- SnZn3Se3Te (space group R3m): LDA enthalpy of formation -0.42 eV/atom
- orthorhombic C1 Ge2 Si5 (space group Pmm2, no. 25): MACE-MPA-0 (machine-learned potential) lowest zone-centre optic mode frequency (negative when imaginary) 86.53 cm⁻¹
- BaCaGa4O8 (space group Imm2), at 10 GPa: PBEsol average volume per atom 12.6 Å³/atom [experimental value: BaCaGa4O8 (Imm2) at ambient pressure: volume = 14.01 Å³/atom (293 K, diffraction)]
- white tin (elemental tin), -1.2% [100] uniaxial strain: PET-OMat-S (machine-learned potential) lowest zone-centre optic mode frequency (negative when imaginary) 58.30 cm⁻¹
- orthorhombic Al1 Ir1 Rh1 Ta1 (space group Pmmm, no. 47): MACE-MPA-0 (machine-learned potential) B0 265 GPa
- CrB-type NbB (space group Cmcm): HSE06 average volume per atom 11.3 Å³/atom [experimental value: volume = 11.39 Å³/atom (diffraction)]
- WSe2 (space group P63mc): optB88-vdW enthalpy of formation -0.54 eV/atom [experimental value: WSe2 (P63/mmc): formation enthalpy = -190 kJ/mol (at 298 K)]
- rhombohedral Al2 As2 In3 P3 (space group R3m, no. 160), at a pressure of 1.5 GPa: HSE06 calculated minimum direct band gap 1.559 eV
- cubic Mg2SiO4 (dimagnesium silicate) (space group Fd-3m, no. 227), biaxially strained by +2% in the (110) plane: rigid-ion Morse (force field) average volume per atom 9.9 Å³/atom [experimental value: unstrained Mg2SiO4 (Fd-3m): volume = 9.36 Å³/atom (diffraction)]
- In6P2As3Sb (space group P-4m2): HSE06 enthalpy of formation -0.31 eV/atom
- orthorhombic Cu1 Ta1 Ti1 V1 (space group Ama2, no. 40): BEEF-vdW enthalpy of formation 0.08 eV/atom
- InGaSTe (space group P-3m1), -1% biaxial strain in the (0001) plane: BEEF-vdW average volume per atom 30.4 Å³/atom
- Nb3SnS8 (space group P-3m1): r2SCAN+D3(BJ) (remark: doubtful: the cell and its end members may not have kept one structure) enthalpy of mixing ΔH_mix from the P-3m1 end members SnS2 and NbS2 73.49 meV/atom
- WO3 (space group P-421m), +0.75% biaxial strain in the (001) plane: SCAN+rVV10 average volume per atom 13.9 Å³/atom [experimental value: unstrained WO3 (P21/c): volume = 13.22 Å³/atom (diffraction)]
- TaNbC2 (space group R3m): RPA@r2SCAN (remark: doubtful: it includes the strain energy of another functional's geometry) enthalpy of formation -0.64 eV/atom
- CoSnCl5F (space group P1), at 2 GPa: PBEsol lowest zone-centre optic mode frequency (negative when imaginary) 82.36 cm⁻¹
- rhombohedral Ca2 Pt3 Rh1 (space group R-3m, no. 166): PBEsol+DMFT largest persistent d-electron local moment in the paramagnet 0.058 μB, largest instantaneous d-shell magnetic moment 1.123 μB, quasiparticle mass enhancement factor m*/mb 1.055
- triclinic Ge1 Mg1 S1 Se3 Zn1 (space group P1, no. 1): r2SCAN enthalpy of formation -0.81 eV/atom
- CdTe (cadmium(II) telluride), +3% [110] uniaxial strain: SCAN+rVV10 average volume per atom 34.7 Å³/atom [experimental value: unstrained CdTe (F-43m): volume = 34.01 Å³/atom (diffraction)]
- monoclinic Al3 As2 In1 N2 (space group Cm, no. 8), keeping the GaAl3N2As2 lattice: MACE-MPA-0 (machine-learned potential) (remark: doubtful: it relaxed to a cell whose proportions differ from the given one's by over 8%; without LO-TO splitting) top zone-centre optical mode 548 cm⁻¹
- WFeCoSi (space group F-43m): r2SCAN (remark: without LO-TO splitting) top zone-centre optical mode 300 cm⁻¹
- BaLa (space group P-6m2): PBEsol electronic DOS in a window of about ±0.2 eV centered on the Fermi energy 1.941 states/eV per atom, Hill-averaged shear modulus GH 8.26 GPa, Hill-averaged Young's modulus 21.16 GPa, C11 28.70 GPa, C12 13.25 GPa, C13 6.77 GPa
- orthorhombic Ga3 In1 P2 Sb2 (space group Amm2, no. 38): r2SCAN average volume per atom 25.8 Å³/atom
- hexagonal Pt1 Sb1 Sr1 (space group P-6m2, no. 187): TM average volume per atom 26.1 Å³/atom